{"formula": "hcp Y", "xc": "r2SCAN meta-GGA", "ab-plane electron-phonon resistivity at room temperature [μΩ cm]": 90.09, "c-axis ρe-ph at room temperature [μΩ cm]": 36.84, "electron-phonon coupling constant λ": 0.714, "electron mean free path λ (300 K) [nm]": 1.972, "experiment": "resistivity 72 μΩ cm (α, hcp, in the basal plane, 298 K), resistivity 35 μΩ cm (α, hcp, along c, 298 K), electron–phonon coupling constant 0.3 (α)"}
{"formula": "α-quartz SiO2", "sg": "#154", "xc": "DFT-LDA", "volume [Å³ per atom]": 12.1, "experiment": "volume 12.55 Å³/atom (diffraction)"}